Calculated properties

[r²SCAN] AlMoTiW (space group F4̄3m, No. 216): a-axis lattice constant = 6.288 angstrom, ρ = 9.473 g/cm³, ⟨dNN⟩ = 2.723 angstrom, minimum nearest-neighbour distance = 2.723 angstrom
[PBEsol] β-cristobalite-type germanium dioxide (space group I4̄2d, No. 122): optical absorption threshold at 10 per micron = 4.559 eV, reflectance at 589 nm = 7.557 %, n(589 nm) = 1.758, imaginary refractive index (589 nm) = 0.000; vs lab value: GeO2 (quartz, P3121): refractive index 1.735
[PET-MAD-S 1.6 (machine-learned potential)] ordered In₀.₈Ga₀.₂P₀.₈As₀.₂ (space group I4̄m2, No. 119): minimum optical phonon frequency ω_min at the Γ point (imaginary modes negative) = 49.54 cm^-1
[r2SCAN+rVV10] La3Pd2NiSn3 (space group P-62m), (10-10) surface, 19.7 Å film: density of states within about 0.2 eV of the Fermi energy = 0.402 states/eV per atom
[HSE06] magnesium orthogermanate (Mg₂GeO₄) (space group I4₁/amd, No. 141), Ni(Mg), 1 in 8 (remark: doubtful: it includes the strain energy of another functional's geometry): energy of substitution = 2.62 eV
[PBEsol] Si6C (space group R3m), neutral Si vacancy (site 11 of 12), 42-atom cell, Si-rich: formation energy E_f = 2.02 eV
[PET-MAD-S 1.6 (machine-learned potential)] Ba₂BiCu₂S₅ (space group C2/m, No. 12), (010) surface, 6.0 Å film: γ_surf = 0.66 J/m²
[rVV10] beta-lead(II) oxide (space group Pbcm, No. 57), Ta(Pb), 1 in 16: energy of substitution = -1.01 eV
[r2SCAN+rVV10] Al₃CuRu (space group I4mm, No. 107), (110) surface, 4.4 Å film (remark: doubtful: it includes the strain energy of another functional's geometry): γ_surf = 1.66 J/m²
[optPBE-vdW] CoNi₂Ru (space group R3̄m, No. 166): net spin moment = 0.60 μB per atom
[PBEsol] Nb2Fe (space group I4/mmm) (remark: without LO-TO splitting): maximum zone-center phonon frequency (no LO-TO splitting) = 246 cm^-1
[LDA+SOC] ordered GaTe₀.₃₇₅Se₀.₆₂₅, As(Se) (site 1 of 5) in a sheet, 20% As (remark: doubtful): workfunction = 5.45 eV
[HSE06] At₂Bi₃LiO₄ (space group Amm2, No. 38): a-axis lattice constant = 5.605 angstrom, b lattice parameter = 5.611 angstrom, lattice constant c = 13.87 angstrom, ρ = 8.511 g/cm³, ⟨dNN⟩ = 2.444 angstrom, minimum nearest-neighbour distance = 2.096 angstrom
[HSE03] S₃Se₂Y₆ (space group C2/m, No. 12), La(Y) (next to 6 S), 1 in 18: density of states within about 0.4 eV of the Fermi energy = 0.529 states/eV per atom
[LDA] NbCo5 (space group F-43m), Mo substituting for Nb, 1 in 4: density of states within about 0.4 eV of the Fermi energy = 1.529 states/eV per atom, electron spin polarization in an energy window around EF = -54.81 %, total spin magnetic moment of the cell = 19.35 Bohr magnetons, largest on-site spin moment = 1.489 Bohr magnetons
[LDA] As₃B₅PSb (space group R3m, No. 160), (112̄0) surface, 5.1 Å film (remark: doubtful: it includes the strain energy of another functional's geometry): γ_surf = 1.69 J/m²
[BEEF-vdW] CuIn₃ (space group P2₁/m, No. 11), (010) surface, 3.9 Å film: workfunction = 4.26 eV
[HSE06] CuTa₅W₄ (space group P4/mmm, No. 123), (101) surface, 12.6 Å film: density of states within about 0.2 eV of the Fermi energy = 0.636 states/eV per atom
[r²SCAN] Cu3Au-type Ir₃Ti, Ag(Ir), 1 in 24: density of states within about 0.4 eV of the Fermi energy = 0.672 states/eV per atom
[BEEF-vdW] CGe₄ (space group C2/m, No. 12), (110) surface, 7.2 Å film (remark: doubtful: it includes the strain energy of another functional's geometry): γ_surf = 0.77 J/m²
[r²SCAN] Ag₄BaPd₂ (space group I4/mmm, No. 139), neutral v(Ba), 28-atom cell: average outward displacement of the defect's nearest neighbors = -0.080 angstrom, maximum change in position of a host atom = 0.398 angstrom
[PBEsol+DMFT] CCrMo₂N₂ (space group P6̄m2, No. 187), Se(N), 1 in 8: maximum long-time d-shell magnetic moment in the paramagnetic phase = 3.821 Bohr magnetons, largest equal-time local magnetic moment of any d shell = 3.998 Bohr magnetons
[PBEsol] HfTi2C3 (space group I4/mmm), (110) surface, 13.3 Å film: workfunction = 4.33 eV
[r²SCAN] Bi₃C₂PbSc₈ (space group Amm2, No. 38): ρ = 6.620 g/cm³, ⟨dNN⟩ = 2.482 angstrom, a-axis lattice constant = 6.372 angstrom, b lattice parameter = 6.372 angstrom, lattice constant c = 15.05 angstrom, average nearest-neighbor distance around Pb (CN = 9) = 3.151 angstrom
[MACE-MPA-0 (machine-learned potential)] fcc lanthanum: Hill shear modulus = 16.61 GPa, E_VRH = 40.20 GPa, C11 = 36.63 GPa, C12 = 16.38 GPa, C44 = 23.14 GPa, Poisson's ratio νH in the Hill approximation = 0.210; vs lab value: C11 34.5 GPa (fcc, single crystal, 298 K, metastable fcc phase), C12 20.4 GPa (fcc, single crystal, 298 K, metastable fcc phase), C44 18 GPa (fcc, single crystal, 298 K, metastable fcc phase), Poisson's ratio 0.28 (fcc, polycrystal, derived from measured elastic moduli); La (α, P63/mmc): shear modulus 14.3 GPa (298 K); La (α, hexagonal, P63/mmc): Young's modulus 38.5 GPa
[r²SCAN] B₃CMo₄Ta₂ (space group Amm2, No. 38): ρ = 11.29 g/cm³, ⟨dNN⟩ = 2.200 angstrom, a-axis lattice constant = 3.166 angstrom, b lattice parameter = 8.544 angstrom, lattice constant c = 8.592 angstrom, average nearest-neighbor distance for boron atoms = 1.924 angstrom
[HSE06] AgTi₁₂Zn₃ (space group P4/mmm, No. 123), Au(Zn) (site 2 of 2), 1 in 6: energy of substitution = -0.65 eV
[HSE06] ordered GeSb₂S₁.₅Te₂.₅ (space group Cm, No. 8): computed E_LUMO − E_HOMO = 0.087 eV
[HSE06] alpha-silver aluminate: computed largest gap near EF = 2.826 eV, computed E_LUMO − E_HOMO = 2.826 eV; vs lab value: band gap 3.2 eV (3-layer polytype, powder, diffuse reflectance)
[HSE06] platinum(II) sulfide (PtS) (space group P4₂/m, No. 84), Co(Pt) (site 3 of 3), 12.5% Co: a-axis lattice constant = 6.409 angstrom, lattice constant c = 6.578 angstrom, ⟨dNN⟩ (dopant site, 4-fold coordination) = 2.301 angstrom, relative change in mean atomic volume = -0.999 %
[HISS] Nb₅W₂ (space group I4/mmm, No. 139), (100) surface, 8.0 Å film (remark: doubtful: it includes the strain energy of another functional's geometry): γ_surf = 3.11 J/m²
[HISS+SOC] ZnGa4As4S (space group R3m), (11-20) surface, 7.9 Å film: computed bandgap = 2.04 eV